Relaxed structures from a DFT study of N on O's site in SrBi2Ta2O9 (Cmc21)

They can include metastable forms and reference structures, such as a clean host or a free molecule. Learned potentials proposed many of the starting structures, and made any amorphous part.

A periodic cell (Bi16NO71Sr8Ta16, charge -1), relaxed in r2SCAN with forces of up to 0.15 eV/Å left:
112
Lattice="0 0 -11.1166 0 11.1055 -5.5583 12.5713 -2.7764 0" pbc="T T T"
O 10.421 8.417 -15.536
O 1.7 8.387 -15.396
O 6.308 8.405 -15.123
O 8.628 4.56 -14.086
O 0.004 6.689 -14.085
O 3.949 7.324 -14.091
Ta 10.47 4.186 -14.01
Ta 2.109 6.955 -14.009
Sr 0.011 9.741 -13.981
Bi 5.037 3.97 -13.529
Bi 7.537 6.764 -13.542
Bi 5.036 9.543 -13.543
O 10.451 2.688 -12.757
O 2.12 5.456 -12.755
O 10.434 8.233 -12.753
O 1.697 2.715 -12.614
O 10.885 5.494 -12.615
O 1.694 8.263 -12.613
O 6.328 2.716 -12.342
O 6.263 5.471 -12.333
O 6.304 8.239 -12.337
O 8.62 1.007 -11.335
O 12.566 1.639 -11.309
O 3.945 3.779 -11.297
O 8.623 6.563 -11.345
O 12.563 7.181 -11.296
O 3.949 9.353 -11.34
Sr 0.001 1.383 -11.184
Ta 10.467 1.382 -11.232
Ta 2.098 4.154 -11.227
Sr -0.001 6.938 -11.199
Ta 10.467 6.931 -11.232
Ta 2.104 9.715 -11.243
Bi 7.554 -1.219 -10.757
Bi 7.536 4.33 -10.776
Bi 5.047 7.11 -10.756
Bi 4.961 1.567 -10.626
O 2.114 0.093 -9.972
O 10.447 2.864 -9.97
O 2.106 5.638 -9.97
O 10.458 8.413 -9.97
O 10.86 0.066 -9.843
O 1.678 2.834 -9.841
O 10.863 5.604 -9.837
O 1.695 8.384 -9.841
O 6.346 2.875 -9.565
O 6.298 5.67 -9.588
O 6.298 8.434 -9.554
O 6.28 0.066 -9.55
O 8.623 -0.981 -8.55
O 12.516 -1.636 -8.538
Ta 2.173 1.422 -8.451
N 4.019 1.791 -8.519
O 12.566 3.918 -8.522
O 8.621 4.553 -8.521
Ta 2.105 6.963 -8.453
O 3.947 7.322 -8.55
Ta 10.487 -1.378 -8.447
Sr 12.569 1.393 -8.426
Ta 10.466 4.18 -8.448
Sr 0 9.728 -8.429
Bi 7.559 1.19 -7.977
Bi 4.964 3.872 -7.988
Bi 7.528 6.737 -7.972
Bi 5.043 9.56 -7.974
O 2.08 -0.096 -7.192
O 10.447 2.681 -7.195
O 2.114 5.463 -7.197
O 10.457 8.236 -7.199
O 1.67 2.719 -7.059
O 10.88 5.492 -7.055
O 1.695 8.271 -7.056
O 10.865 -0.056 -7.05
O 6.281 -0.098 -6.775
O 6.327 2.689 -6.754
O 6.29 8.23 -6.779
O 6.273 5.483 -6.731
O 8.621 1.003 -5.762
O 3.933 3.754 -5.788
O 8.629 6.553 -5.76
O 3.947 9.342 -5.771
Sr 0.006 1.374 -5.66
Ta 10.467 1.38 -5.67
O 12.568 1.645 -5.745
Ta 2.091 4.153 -5.68
Ta 10.467 6.935 -5.672
Ta 2.105 9.713 -5.67
O 0.001 9.969 -5.74
Sr 0.003 6.94 -5.642
Bi 7.547 -1.215 -5.185
Bi 5.032 1.549 -5.218
Bi 7.518 4.33 -5.225
Bi 5.052 7.092 -5.222
O 2.112 0.082 -4.408
O 10.452 2.864 -4.41
O 2.123 5.635 -4.413
O 10.884 0.057 -4.282
O 1.687 2.833 -4.282
O 10.883 5.611 -4.279
O 6.272 0.096 -4.005
O 6.285 2.866 -4.008
O 6.263 5.628 -3.985
O 8.633 -1.008 -3.009
O 0.001 1.14 -2.972
O 3.945 1.767 -3.003
Ta 10.475 -1.374 -2.894
Ta 2.1 1.403 -2.894
Sr 0 4.178 -2.865
Bi 7.528 1.232 -2.4
O 2.114 -0.092 -1.64
O 10.876 -0.061 -1.499
O 6.314 -0.134 -1.245

A periodic cell (Bi16NO71Sr8Ta16, charge +1), relaxed in r2SCAN with forces of up to 0.73 eV/Å left:
112
Lattice="0 0 -11.1166 0 11.1055 -5.5583 12.5713 -2.7764 0" pbc="T T T"
O 10.405 8.421 -15.507
O 1.681 8.398 -15.379
O 6.302 8.462 -15.099
O 12.555 3.927 -14.078
O 8.63 4.57 -14.128
O 3.951 7.336 -14.122
Ta 10.512 4.188 -13.991
Ta 2.092 6.958 -14.009
Sr 0.02 9.763 -13.964
Bi 5.033 4.032 -13.554
Bi 7.563 6.811 -13.519
Bi 4.992 9.56 -13.518
O 2.111 5.473 -12.751
O 10.48 2.695 -12.741
O 10.449 8.256 -12.737
O 1.697 2.709 -12.597
O 10.871 5.507 -12.602
O 1.686 8.26 -12.603
O 6.301 2.666 -12.42
O 6.294 5.471 -12.35
O 6.285 8.226 -12.336
O 3.965 3.812 -11.426
O 3.949 9.326 -11.358
O 8.637 0.998 -11.345
O 0.035 4.398 -11.279
O 8.621 6.572 -11.315
O -0.001 9.959 -11.255
Ta 10.48 1.376 -11.223
Ta 2.104 4.169 -11.222
Sr 0.009 6.933 -11.178
Ta 10.477 6.943 -11.205
Ta 2.087 9.718 -11.229
Sr 0.04 1.402 -11.146
Bi 7.553 -1.207 -10.792
Bi 5.062 1.612 -10.842
Bi 7.596 4.373 -10.817
Bi 4.998 7.173 -10.8
O 10.472 2.857 -9.966
O 2.144 5.632 -9.953
O 2.18 0.089 -9.941
O 10.448 8.419 -9.944
O 10.89 0.065 -9.837
O 1.824 2.829 -9.819
O 10.88 5.608 -9.834
O 1.731 8.38 -9.819
O 6.217 3.04 -9.687
O 6.308 0.146 -9.6
O 6.287 5.683 -9.59
O 6.277 8.427 -9.57
O 8.641 4.579 -8.599
O 12.552 -1.594 -8.513
O 8.642 -0.841 -8.527
O 0.014 6.693 -8.514
O 3.977 7.251 -8.521
Ta 10.543 -1.358 -8.433
Ta 2.278 1.431 -8.402
Sr 0.042 4.155 -8.404
Ta 10.479 4.17 -8.442
Ta 2.106 6.962 -8.424
Sr 0.004 9.707 -8.409
Bi 4.979 4.324 -8.298
N 4.112 1.729 -8.157
Bi 7.581 1.044 -8.005
Bi 5.05 9.494 -7.978
Bi 7.609 6.728 -7.944
O 5.23 2.17 -7.511
O 2.048 -0.111 -7.175
O 10.439 2.687 -7.189
O 2.121 5.46 -7.171
O 10.447 8.232 -7.183
O 10.881 5.49 -7.051
O 10.873 -0.05 -7.036
O 1.686 2.729 -7.023
O 1.718 8.276 -7.036
O 6.338 5.277 -6.893
O 6.316 -0.178 -6.775
O 6.322 8.193 -6.768
O 8.61 0.989 -5.776
O 8.632 6.507 -5.778
Sr 0.009 1.395 -5.652
Ta 10.473 1.39 -5.656
O 12.533 1.639 -5.707
Ta 2.136 4.14 -5.654
Ta 10.502 6.944 -5.657
O 12.566 7.209 -5.718
O 3.966 9.295 -5.708
O 3.948 3.766 -5.6
Sr 0.011 6.926 -5.643
Ta 2.127 9.723 -5.635
Bi 7.537 -1.213 -5.179
Bi 5.007 7.164 -5.151
Bi 7.657 4.404 -5.084
Bi 4.853 1.56 -5.027
O 2.163 0.088 -4.4
O 10.414 2.875 -4.397
O 2.082 5.654 -4.397
O 10.849 0.052 -4.255
O 1.667 2.827 -4.258
O 10.882 5.616 -4.271
O 6.311 2.854 -4.108
O 6.236 0.06 -3.951
O 6.323 5.687 -4.002
O 0.018 1.118 -2.954
O 3.936 1.799 -2.998
Ta 10.457 -1.365 -2.872
O 8.611 -1.006 -2.919
Ta 2.039 1.397 -2.868
Sr 0.002 4.18 -2.871
Bi 7.563 1.181 -2.452
O 2.136 -0.09 -1.611
O 10.912 -0.064 -1.486
O 6.275 -0.105 -1.212

A periodic cell (Bi16NO71Sr8Ta16, charge +3, atomic moments summing to 1.5 μB), relaxed in r2SCAN with forces of up to 0.54 eV/Å left:
112
Lattice="0 0 -11.1166 0 11.1055 -5.5583 12.5713 -2.7764 0" pbc="T T T"
O 10.427 8.398 -15.475
O 1.69 8.376 -15.378
O 6.33 8.462 -15.113
O 8.624 4.558 -14.178
O 12.543 3.937 -14.064
O 3.97 7.316 -14.119
Ta 10.51 4.164 -13.988
Sr 12.557 6.882 -13.957
Ta 2.118 6.957 -14.007
Bi 5.073 4.107 -13.567
Bi 5.042 9.606 -13.58
Bi 7.589 6.827 -13.521
O 10.454 2.686 -12.725
O 2.096 5.464 -12.74
O 10.491 8.257 -12.729
O 1.711 2.694 -12.588
O 10.843 5.495 -12.604
O 1.708 8.242 -12.594
O 6.345 2.72 -12.393
O 6.309 5.505 -12.356
O 6.323 8.284 -12.368
O 3.974 3.845 -11.38
O 3.975 9.352 -11.395
O 8.629 1.017 -11.347
O 0.01 4.361 -11.283
O 8.625 6.608 -11.32
O 0.032 9.928 -11.255
Sr 12.553 -1.397 -11.241
Ta 10.483 1.369 -11.215
Ta 2.108 4.163 -11.24
Sr 0.016 6.918 -11.185
Ta 10.473 6.929 -11.198
Ta 2.107 9.702 -11.22
Bi 7.524 -1.201 -10.858
Bi 5.112 1.685 -10.871
Bi 5.016 7.241 -10.891
Bi 7.588 4.366 -10.763
O 2.156 0.076 -9.938
O 10.482 2.835 -9.934
O 2.079 5.583 -9.933
O 10.475 8.397 -9.926
O 10.877 0.017 -9.826
O 1.803 2.797 -9.813
O 10.886 5.585 -9.84
O 1.829 8.36 -9.805
O 6.33 0.151 -9.609
O 6.196 3.086 -9.621
O 6.316 5.766 -9.628
O 6.241 8.469 -9.589
O 8.632 4.601 -8.566
O 0.011 1.131 -8.519
O 0.04 6.716 -8.498
O 4.024 6.964 -8.511
Ta 10.441 -1.364 -8.427
O 8.601 -0.888 -8.444
Ta 1.913 1.357 -8.449
Sr 0.016 4.203 -8.413
Ta 10.459 4.181 -8.435
Bi 4.914 4.701 -8.356
Ta 2.095 6.928 -8.417
Sr 0.017 9.684 -8.412
N 4.101 1.597 -8.316
Bi 7.638 1.05 -8.013
Bi 5.097 9.592 -8.008
Bi 7.654 6.816 -7.922
O 4.928 2.113 -7.565
O 2.078 -0.118 -7.191
O 10.463 2.686 -7.185
O 2.109 5.418 -7.158
O 10.441 8.24 -7.161
O 10.917 -0.079 -7.066
O 10.888 5.49 -7.051
O 1.767 2.682 -7.033
O 1.781 8.253 -7.026
O 6.288 5.443 -6.889
O 6.309 -0.097 -6.792
O 6.357 8.293 -6.767
O 8.641 0.965 -5.827
O 8.629 6.512 -5.791
Ta 10.505 1.378 -5.661
O 12.545 1.591 -5.721
Ta 10.521 6.928 -5.653
O 12.564 7.183 -5.716
O 3.987 9.325 -5.662
Sr 12.559 -1.401 -5.587
Ta 2.161 4.127 -5.628
Sr 0.019 6.907 -5.64
Ta 2.154 9.695 -5.644
O 3.973 3.78 -5.536
Bi 7.532 -1.188 -5.206
Bi 5.028 7.184 -5.164
Bi 7.655 4.425 -5.087
Bi 4.851 1.569 -4.917
O 2.175 0.076 -4.399
O 10.435 2.834 -4.387
O 2.066 5.626 -4.378
O 10.845 0.023 -4.263
O 1.677 2.797 -4.255
O 10.867 5.588 -4.28
O 6.332 2.865 -4.037
O 6.315 5.685 -3.989
O 6.239 0.064 -3.921
O 3.948 1.758 -2.952
Ta 10.422 -1.371 -2.873
O 8.586 -1.017 -2.922
O 0.026 1.106 -2.928
Ta 2.032 1.378 -2.854
Sr 0.003 4.174 -2.872
Bi 7.592 1.24 -2.445
O 2.133 -0.116 -1.606
O 10.88 -0.065 -1.498
O 6.271 -0.049 -1.229

A periodic cell (Bi16NO71Sr8Ta16, atomic moments summing to 0.7 μB), relaxed in r2SCAN with forces of up to 0.32 eV/Å left:
112
Lattice="0 0 -11.1166 0 11.1055 -5.5583 12.5713 -2.7764 0" pbc="T T T"
O 10.436 8.414 -15.525
O 1.699 8.378 -15.4
O 6.291 8.408 -15.122
O 12.569 3.916 -14.087
O 8.619 4.547 -14.09
O 3.948 7.319 -14.095
Ta 10.463 4.176 -14.009
Sr 12.556 6.928 -13.99
Ta 2.101 6.955 -14.014
Bi 5.044 3.99 -13.545
Bi 7.543 6.762 -13.543
Bi 5.029 9.515 -13.537
O 2.111 5.454 -12.756
O 10.463 8.24 -12.757
O 10.464 2.681 -12.749
O 1.71 2.708 -12.607
O 10.876 5.487 -12.615
O 1.697 8.265 -12.616
O 6.334 2.718 -12.354
O 6.266 5.471 -12.338
O 6.303 8.233 -12.335
O 8.626 6.583 -11.354
O 8.614 1.006 -11.329
O 3.959 3.785 -11.311
O 0.004 4.385 -11.285
O 3.948 9.335 -11.332
O 0.011 9.968 -11.327
Sr 12.562 -1.395 -11.213
Ta 10.458 1.375 -11.231
Sr 12.568 4.147 -11.204
Ta 2.109 4.163 -11.235
Ta 10.469 6.929 -11.236
Ta 2.102 9.692 -11.218
Bi 7.504 -1.216 -10.781
Bi 7.538 4.33 -10.778
Bi 5.043 7.099 -10.754
Bi 4.998 1.584 -10.718
O 2.121 0.077 -9.969
O 10.451 2.855 -9.967
O 2.109 5.64 -9.975
O 10.47 8.408 -9.968
O 10.858 0.047 -9.837
O 1.742 2.83 -9.822
O 10.874 5.607 -9.846
O 1.693 8.381 -9.837
O 6.336 2.878 -9.572
O 6.297 5.662 -9.583
O 6.298 8.425 -9.556
O 6.241 0.081 -9.549
O 12.553 -1.652 -8.546
Ta 10.434 -1.372 -8.45
O 8.596 -1.006 -8.517
N 3.982 1.863 -8.548
O 12.567 3.922 -8.529
Ta 10.468 4.182 -8.45
O 8.625 4.558 -8.535
O 3.945 7.32 -8.546
Ta 2.005 1.377 -8.433
Sr 12.559 1.407 -8.433
Ta 2.102 6.95 -8.444
Sr 12.567 6.951 -8.419
Bi 7.546 1.198 -7.977
Bi 5.01 3.957 -7.967
Bi 7.536 6.742 -7.981
Bi 5.029 9.54 -7.983
O 2.158 -0.095 -7.206
O 10.455 2.685 -7.195
O 2.101 5.45 -7.203
O 10.457 8.239 -7.193
O 10.88 -0.063 -7.062
O 10.875 5.495 -7.057
O 1.691 8.263 -7.057
O 1.644 2.707 -7.048
O 6.253 -0.087 -6.78
O 6.319 2.692 -6.766
O 6.276 5.473 -6.753
O 6.294 8.235 -6.775
O 8.621 0.998 -5.786
O 3.933 3.767 -5.812
O 8.621 6.56 -5.765
O 3.946 9.326 -5.776
Ta 10.465 1.378 -5.675
O 12.565 1.64 -5.736
Ta 2.085 4.15 -5.674
Ta 10.461 6.932 -5.672
O 12.569 7.187 -5.735
Ta 2.103 9.705 -5.675
Sr 12.548 -1.4 -5.62
Sr 12.565 4.161 -5.644
Bi 7.534 -1.216 -5.197
Bi 5.029 1.554 -5.194
Bi 7.53 4.338 -5.215
Bi 5.036 7.096 -5.217
O 2.11 0.083 -4.417
O 10.441 2.855 -4.408
O 2.122 5.631 -4.412
O 10.869 0.054 -4.283
O 1.697 2.83 -4.278
O 10.864 5.602 -4.281
O 6.265 0.094 -4.005
O 6.298 2.866 -4.006
O 6.263 5.631 -3.993
O 8.621 -1.017 -3.007
O 0.002 1.147 -2.961
O 3.951 1.762 -3.002
Ta 10.464 -1.375 -2.893
Ta 2.104 1.401 -2.892
Sr 12.568 1.394 -2.863
Bi 7.537 1.223 -2.416
O 2.112 -0.098 -1.641
O 10.866 -0.063 -1.499
O 6.293 -0.121 -1.249

A periodic cell (Bi16NO71Sr8Ta16, charge +2, atomic moments summing to 0.8 μB), relaxed in r2SCAN with forces of up to 0.20 eV/Å left:
112
Lattice="0 0 -11.1166 0 11.1055 -5.5583 12.5713 -2.7764 0" pbc="T T T"
O 10.462 8.424 -15.502
O 1.735 8.384 -15.404
O 6.353 8.421 -15.085
O 12.55 3.95 -14.104
O 8.619 4.555 -14.102
Ta 10.489 4.187 -14.003
Ta 2.107 6.967 -13.997
O 3.961 7.33 -14.042
Sr 0.008 9.726 -14.006
Bi 7.551 6.8 -13.597
Bi 5.035 3.951 -13.454
Bi 5.008 9.485 -13.516
O 10.466 2.692 -12.749
O 2.05 5.496 -12.738
O 10.424 8.251 -12.74
O 1.688 2.723 -12.615
O 10.874 5.502 -12.617
O 1.681 8.303 -12.623
O 6.257 2.551 -12.274
O 6.34 5.463 -12.334
O 6.31 8.215 -12.331
O 8.648 0.954 -11.37
O 3.948 3.849 -11.446
O 0.003 4.388 -11.274
O 3.969 9.304 -11.341
O 0 9.986 -11.31
Bi 4.937 1.093 -11.214
Sr 0.015 1.386 -11.205
Ta 10.484 1.383 -11.227
Ta 2.12 4.158 -11.234
O 8.654 6.455 -11.241
Sr 0.026 6.919 -11.21
Ta 10.545 6.945 -11.223
Ta 2.132 9.701 -11.221
Bi 7.602 -1.207 -10.787
Bi 7.699 4.56 -10.787
Bi 5.055 7.046 -10.778
O 10.459 2.868 -9.97
O 2.132 5.639 -9.963
O 10.446 8.409 -9.966
O 2.046 0.061 -9.949
O 10.881 0.046 -9.835
O 6.268 0.117 -9.751
O 1.78 2.835 -9.817
O 10.929 5.603 -9.845
O 1.721 8.388 -9.838
O 6.338 8.366 -9.577
O 6.287 5.574 -9.532
O 4.999 2.334 -9.259
N 4.011 1.8 -8.574
O 8.644 4.583 -8.579
O 8.614 -0.925 -8.525
O 0.03 1.159 -8.501
Ta 10.499 4.195 -8.452
O 0.032 6.707 -8.502
O 3.986 7.292 -8.55
Ta 10.461 -1.347 -8.44
Ta 2.049 1.406 -8.42
Sr 0.016 4.187 -8.442
Ta 2.109 6.954 -8.449
Sr 0.023 9.735 -8.41
Bi 5.025 9.434 -8.066
Bi 7.556 1.18 -7.916
Bi 7.594 6.784 -7.925
Bi 4.923 4.21 -7.702
O 2.186 -0.065 -7.173
O 10.479 2.7 -7.207
O 2.161 5.457 -7.193
O 10.447 8.261 -7.188
O 10.908 -0.05 -7.061
O 10.865 5.51 -7.063
O 1.755 8.275 -7.054
O 1.685 2.742 -7.018
O 6.255 -0.088 -6.807
O 6.282 2.756 -6.787
O 6.302 8.244 -6.775
O 6.276 5.552 -6.686
O 8.619 1.017 -5.899
O 8.625 6.585 -5.781
O 12.559 7.168 -5.753
O 3.986 9.511 -5.789
Ta 10.485 1.401 -5.683
O 12.566 1.672 -5.725
O 3.959 3.881 -5.697
Ta 10.483 6.95 -5.668
Ta 2.104 9.721 -5.659
Sr 0.003 1.397 -5.623
Ta 2.06 4.178 -5.643
Sr 0.002 6.975 -5.644
Bi 7.561 -1.245 -5.196
Bi 5.082 1.574 -5.184
Bi 5.08 7.13 -5.168
Bi 7.608 4.342 -5.122
O 2.134 0.078 -4.4
O 10.402 2.863 -4.415
O 2.093 5.659 -4.391
O 10.851 0.074 -4.3
O 1.717 2.843 -4.266
O 10.85 5.616 -4.285
O 6.305 0.087 -4.045
O 6.363 2.847 -3.969
O 6.311 5.687 -3.99
O 12.561 -1.621 -2.998
O 8.625 -0.991 -3.027
Ta 10.485 -1.36 -2.889
Ta 2.097 1.408 -2.888
O 3.966 1.752 -2.92
Sr 0 4.189 -2.85
Bi 7.607 1.203 -2.465
O 2.07 -0.06 -1.619
O 10.89 -0.053 -1.51
O 6.322 -0.162 -1.335

A periodic cell (Bi16NO71Sr8Ta16, charge +5), relaxed in r2SCAN with forces of up to 0.53 eV/Å left:
112
Lattice="0 0 -11.1166 0 11.1055 -5.5583 12.5713 -2.7764 0" pbc="T T T"
O 10.429 8.403 -15.46
O 1.754 8.395 -15.374
O 6.362 8.44 -15.065
O 8.615 4.544 -14.169
O 12.541 3.97 -14.088
Ta 10.517 4.171 -13.997
Sr 12.552 6.876 -13.989
Ta 2.129 6.971 -13.99
O 3.993 7.306 -14.026
Bi 7.602 6.855 -13.612
Bi 4.99 9.526 -13.525
Bi 5.073 4.042 -13.446
O 10.475 2.702 -12.721
O 2.027 5.493 -12.739
O 10.431 8.275 -12.715
O 1.714 2.719 -12.598
O 10.843 5.512 -12.62
O 1.699 8.289 -12.606
O 6.28 2.596 -12.276
O 6.356 5.519 -12.342
O 6.333 8.244 -12.343
O 3.964 3.909 -11.485
O 8.659 0.964 -11.414
O 3.998 9.323 -11.377
Bi 4.905 1.175 -11.314
O 0.025 9.979 -11.287
Sr 12.558 -1.387 -11.25
Ta 10.509 1.38 -11.219
Ta 2.13 4.184 -11.234
O 0.014 4.373 -11.236
O 8.656 6.47 -11.214
Sr 0.021 6.924 -11.229
Ta 10.544 6.946 -11.203
Ta 2.154 9.73 -11.244
Bi 7.538 -1.233 -10.859
Bi 5.074 7.093 -10.904
Bi 7.693 4.555 -10.768
O 2.237 0.116 -9.953
O 10.455 2.841 -9.933
O 2.169 5.634 -9.946
O 10.466 8.39 -9.917
O 10.877 0.009 -9.835
O 6.245 0.174 -9.763
O 1.853 2.822 -9.81
O 10.932 5.587 -9.848
O 1.828 8.403 -9.817
O 6.255 5.607 -9.564
O 6.3 8.347 -9.591
O 5.028 2.559 -9.36
O 8.636 4.606 -8.56
O 8.58 -0.886 -8.466
O 0.047 1.117 -8.511
Ta 1.917 1.375 -8.459
N 4.339 1.949 -8.455
O 0.047 6.727 -8.543
Ta 10.426 -1.352 -8.435
Sr 0.019 4.208 -8.43
Ta 10.473 4.201 -8.444
Ta 2.013 6.989 -8.447
Sr 0.011 9.743 -8.414
O 4.023 7.055 -8.332
Bi 5.053 9.402 -8.05
Bi 7.607 1.002 -7.993
Bi 4.647 4.931 -7.987
Bi 7.667 6.799 -7.899
O 4.821 2.037 -7.327
O 2.219 -0.082 -7.213
O 10.53 2.72 -7.183
O 2.058 5.452 -7.214
O 10.514 8.281 -7.154
O 10.944 -0.067 -7.089
O 1.838 2.702 -7.054
O 10.914 5.521 -7.071
O 1.737 8.289 -7.033
O 6.294 -0.134 -6.794
O 6.268 5.563 -6.777
O 6.37 8.284 -6.738
O 8.649 0.981 -5.937
O 4.022 4.138 -5.821
O 8.649 6.543 -5.801
O 4.005 9.425 -5.768
Ta 10.508 1.385 -5.683
O 0.015 4.35 -5.709
Ta 10.525 6.941 -5.655
O 0.014 9.972 -5.657
Sr 0.024 1.429 -5.596
Ta 2.159 4.189 -5.645
Sr 0.011 6.923 -5.63
Ta 2.142 9.706 -5.642
Bi 7.539 -1.257 -5.206
Bi 5.067 7.149 -5.135
Bi 7.641 4.386 -5.05
Bi 4.904 1.436 -4.795
O 2.213 0.093 -4.411
O 10.429 2.824 -4.393
O 2.072 5.668 -4.384
O 10.83 0.031 -4.296
O 1.881 2.828 -4.272
O 10.85 5.587 -4.295
O 6.266 -0.006 -3.954
O 6.344 2.84 -4.021
O 6.347 5.719 -3.978
O 0.058 1.172 -3.009
Ta 10.438 -1.345 -2.881
O 8.6 -1.001 -2.917
Sr 0.026 4.189 -2.89
Ta 2.041 1.391 -2.848
O 4.016 1.643 -2.792
Bi 7.674 1.227 -2.405
O 2.071 -0.09 -1.605
O 10.926 -0.038 -1.526
O 6.301 -0.142 -1.332

A periodic cell (Bi16NO71Sr8Ta16, charge +4, atomic moments summing to 0.8 μB), relaxed in r2SCAN with forces of up to 0.75 eV/Å left:
112
Lattice="0 0 -11.1166 0 11.1055 -5.5583 12.5713 -2.7764 0" pbc="T T T"
O 10.468 8.415 -15.454
O 1.747 8.42 -15.362
O 6.34 8.421 -15.068
O 8.609 4.54 -14.156
O 12.529 3.981 -14.1
Ta 10.512 4.181 -13.997
Sr 12.551 6.92 -13.987
Ta 2.11 6.982 -13.984
O 3.977 7.295 -14.016
Bi 7.573 6.825 -13.607
Bi 5.067 3.99 -13.489
Bi 4.971 9.493 -13.509
O 10.49 2.708 -12.718
O 1.98 5.513 -12.734
O 10.45 8.283 -12.714
O 1.705 2.722 -12.595
O 10.847 5.52 -12.617
O 1.678 8.304 -12.603
O 6.257 2.574 -12.3
O 6.348 5.49 -12.345
O 6.313 8.206 -12.331
O 3.947 3.954 -11.56
O 8.66 0.951 -11.418
O 3.982 9.293 -11.366
O 0.024 9.993 -11.289
Bi 4.896 1.195 -11.218
Sr 0.01 1.406 -11.217
Ta 10.497 1.382 -11.22
Ta 2.12 4.189 -11.232
O 0.012 4.367 -11.224
O 8.656 6.451 -11.214
Sr 0.023 6.918 -11.217
Ta 10.541 6.949 -11.201
Ta 2.144 9.725 -11.23
Bi 7.522 -1.258 -10.852
Bi 5.07 7.046 -10.871
Bi 7.687 4.533 -10.779
O 2.162 5.644 -9.954
O 2.289 0.134 -9.947
O 10.456 2.848 -9.939
O 10.457 8.396 -9.921
O 10.879 0.018 -9.825
O 1.883 2.837 -9.801
O 10.943 5.602 -9.848
O 1.805 8.405 -9.81
O 6.257 0.156 -9.744
O 6.256 5.568 -9.56
O 6.298 8.329 -9.58
O 4.862 2.61 -9.451
O 8.657 4.614 -8.577
O 8.583 -0.878 -8.455
O 0.117 1.154 -8.493
O 0.039 6.729 -8.543
Ta 10.416 -1.334 -8.43
Ta 2.014 1.396 -8.427
N 4.412 1.923 -8.355
Sr 0.031 4.202 -8.426
Ta 10.498 4.201 -8.444
Ta 2.056 6.984 -8.435
O 4.015 7.055 -8.351
Sr 0.023 9.749 -8.405
Bi 7.527 1.034 -7.983
Bi 4.66 4.756 -7.958
Bi 5.037 9.39 -8.029
Bi 7.645 6.761 -7.924
O 5.218 2.256 -7.366
O 2.243 -0.078 -7.192
O 10.519 2.726 -7.179
O 2.034 5.454 -7.21
O 10.942 -0.056 -7.082
O 10.915 5.531 -7.065
O 10.523 8.289 -7.15
O 1.854 2.716 -7.023
O 1.739 8.293 -7.03
O 6.285 -0.181 -6.774
O 6.293 5.485 -6.785
O 6.352 8.236 -6.735
O 8.637 0.987 -5.918
O 3.993 4.184 -5.786
O 8.652 6.567 -5.799
O 3.997 9.386 -5.771
Ta 10.483 1.392 -5.68
O 0.003 4.372 -5.714
Ta 10.515 6.952 -5.657
O 0.033 9.986 -5.661
Sr 0.028 1.436 -5.608
Ta 2.128 4.206 -5.628
Sr 0.007 6.939 -5.632
Ta 2.145 9.72 -5.636
Bi 7.521 -1.289 -5.2
Bi 7.646 4.356 -5.072
Bi 5.057 7.119 -5.146
Bi 4.9 1.413 -4.944
O 2.195 0.096 -4.406
O 10.419 2.836 -4.392
O 2.045 5.693 -4.379
O 10.833 0.044 -4.294
O 1.827 2.853 -4.261
O 10.844 5.604 -4.29
O 6.336 2.804 -4.144
O 6.247 -0.009 -3.973
O 6.358 5.702 -3.998
O 0.048 1.174 -3.01
Ta 10.458 -1.344 -2.88
O 8.613 -0.995 -2.923
Ta 2.062 1.404 -2.855
O 3.995 1.714 -2.896
Sr 0.015 4.196 -2.883
Bi 7.634 1.177 -2.419
O 2.092 -0.075 -1.605
O 10.93 -0.035 -1.517
O 6.308 -0.182 -1.313
